Calculated properties

At the AM05 level, VHfAl2N4 (space group R3m) shows a calculated band gap of 0.0 eV.
According to DFT-PBEsol, Fe3MnGd4Si4 (space group I-42m) has a calculated band gap of 0.0 eV.
At the DFT-HSE06 level, Al2InYO6 (space group Cm) shows a calculated band gap of 4.4 eV.
At the DFT-HSE06 level, La5As4Bi (space group I4/mmm) shows a calculated band gap of 0.0 eV.
According to DFT-PBEsol, AlPbRh4Sc2 (space group P4/mmm) has a calculated band gap of 0.0 eV.
At the DFT-HSE06 level, Ir3SnO8 (space group Immm) shows a calculated band gap of 0.0 eV.
According to DFT-HSE06, tetragonal InTe (ε_[001] = +1.6%, uniaxial) has a calculated band gap of 0.3 eV. When unstrained InTe (tetragonal TlSe-type, I4/mcm) is measured, the band gap is 0.4 eV (77 K, scanning tunnelling spectroscopy).
According to DFT-HSE06, Cu2Nb2O7 (space group C2/m) has a calculated band gap of 3.3 eV.
At the DFT-r2SCAN level, AgScSe2 (space group P-421m) (at the lattice parameters of TmAgSe2) shows a calculated band gap of 0.9 eV.
At the N12 level, Fe5Te8 (space group C2/m) (at the lattice parameters of V5Te8) shows a calculated band gap of 0.0 eV.
At the DFT-HSE06 level, NbTiN2 (space group P4/mmm) ((001) in-plane biaxial strain of +1.6%, no out-of-plane cell relaxation) shows a calculated band gap of 0.0 eV.
According to GFN1-xTB (tight binding), TiS2 (space group P42/mnm) (remark: doubtful: it relaxed to a cell whose proportions differ from the given one's by over 8%) has a calculated band gap of 0.2 eV. As measured, TiS2 (C6 (CdI2 type), P-3m1) has an optical gap of 0.7 eV (298 K, near-stoichiometric, slightly Ti-rich).
According to DFT-PBEsol, Zr3MgO (space group Cmcm) has a calculated band gap of 0.0 eV.
According to DFT-r2SCAN, Hg2PdTi (space group P4/mmm) (remark: not the ground state) has a calculated band gap of 0.0 eV.
At the PBE0 level, Pd2TeSeO6 (space group Cm) shows a calculated band gap of 3.4 eV.
At the r2SCAN+D3(BJ) level, HfVSn3S10 (space group P3m1) shows a calculated band gap of 0.0 eV.
According to HSE06+D3(BJ), HfNbPtS6 (space group P3m1) (+2% uniaxial strain along [11-20]) has a calculated band gap of 0.0 eV.
According to DSH, SiC2N4 (space group Pn-3m) (remark: doubtful: the step to a band edge, which was taken from another method's bands, may not hold here) has a calculated band gap of 7.4 eV.
At the DFT-HSE06 level, GaNi2Y (space group P63/mmc) shows a calculated band gap of 0.0 eV.
At the RS-DDH level, K2CaSe2 (space group P-3m1) ((10-10) in-plane biaxial strain of +1.6%, no out-of-plane cell relaxation) shows a calculated band gap of 3.3 eV.
At the HSE03 level, Ru3GaGe2 (space group P6/mmm) shows a calculated band gap of 0.0 eV.
According to evGW@r2SCAN, SrAuO2 (space group C2/m) (-0.5% uniaxial strain along [010]) has a calculated band gap of 3.7 eV.
At the DFT-PBEsol level, Ti3Sb (space group Cmcm) shows a calculated band gap of 0.0 eV. In the lab, Ti3Sb (A15, Pm-3n) shows a band gap of 0 eV (a metal, no gap).
At the TASK level, Cd2Hg2S3Se (space group Pm) (-2.25% biaxial strain in the (010) plane, other dimensions held) shows a calculated band gap of 1.3 eV.